First-principles data

crystal & symmetry & system & functional & remark & result & measured \\
\hline
LiYRhAs & F4̄3m & on the lattice of LiYRhSb & r²SCAN50 & - & calculated direct band gap 1.675 eV & - \\
Ag₂O₃ & Fdd2 & -1.5% uniaxial strain along [001] & HLE17 & - & calculated direct band gap 0.795 eV & - \\
Ag2WS4 & I-42m & - & DFT (LDA) & - & calculated direct band gap 1.654 eV & - \\
SnO & P6₃mc & - & rev-vdW-DF2 & - & calculated direct band gap 1.629 eV & SnO (P4/nmm): smallest direct gap 2.27 eV \\
NaYAs₂O₇ & C2 & - & DFT (r2SCAN) & - & calculated direct band gap 4.666 eV & - \\
ordered Sn₀.₆Si₀.₄ & I4₁/amd & - & hybrid DFT (HSE06) & doubtful & calculated direct band gap 0.210 eV & - \\
TiIrZnAl & F4̄3m & -3% uniaxial strain along [111], other dimensions held & DFT (LDA) & - & calculated direct band gap 0.895 eV & - \\
Ca₂AuO₂Br & R3̄m & -4.5% biaxial strain in the (0001) plane & DFT (r2SCAN) & - & calculated direct band gap 3.320 eV & - \\
Mg₂Sn₂P₃As & C2 & +2.25% biaxial strain in the (001) plane, other dimensions held & SOGGA & - & calculated direct band gap 0.882 eV & - \\
MoN₂ & P6₃/mmc & at 10 GPa & hybrid DFT (HSE06) & - & calculated direct band gap 1.704 eV & - \\
Ba2AgO2F & R-3m & - & hybrid DFT (HSE06) & - & calculated direct band gap 4.153 eV & - \\
Al4AsSb3 & P3m1 & - & DFT (LDA) & - & calculated direct band gap 0.185 eV & - \\
Lu₄Cu₄O₄SSe₃ & P4mm & - & WC & - & calculated direct band gap 1.138 eV & - \\
Cu₂MgSiS₄ & I4̄2m & on the lattice of Cu2CdSiS4 & SCAN & - & calculated direct band gap 1.930 eV & unstrained Cu2MgSiS4 (Pmn21): band gap 3.2 eV (powder, UV/Vis/NIR diffuse reflectance) \\
Mg₂CdZnTe₄ & I4̄ & - & r²SCAN+D4 & - & calculated direct band gap 2.296 eV & - \\
Sr₂HfTe₄ & Pbam & - & r²SCAN+D3(BJ) & - & calculated direct band gap 0.744 eV & - \\
Na₂PtSe₂ & Cmc2₁ & -1.2% uniaxial strain along [010] & DFT (LDA) & - & calculated direct band gap 1.219 eV & - \\
InGa2PSb2 & Cm & on the lattice of InGa2AsSb2 & hybrid DFT (HSE06) & - & calculated direct band gap 0.260 eV & - \\
PdSeO₄ & C2/c & on the lattice of PdSO4 & hybrid DFT (HSE06) & - & calculated direct band gap 3.519 eV & - \\
RbPN₂ & Fd3̄m & - & hybrid DFT (HSE06) & - & calculated direct band gap 4.365 eV & - \\
Mg6TiO8 & Fm-3m & - & hybrid DFT (HSE06) & - & calculated direct band gap 5.509 eV & - \\
ZnIn2SnP4 & I-42m & - & hybrid DFT (HSE06) & - & calculated direct band gap 1.469 eV & - \\
Zn₂TiSnO₆ & R3 & on the lattice of Zn2HfSnO6 & GW (G0W0 from PBEsol) & - & calculated direct band gap 4.079 eV & - \\
Mg₄SnSe₂Te₃ & R3m & -2% biaxial strain in the (0001) plane & HISS+SOC & - & calculated direct band gap 1.886 eV; strain energy 6.736 meV per atom; average of the two in-plane principal stresses (tension taken as positive) -2.216 GPa & - \\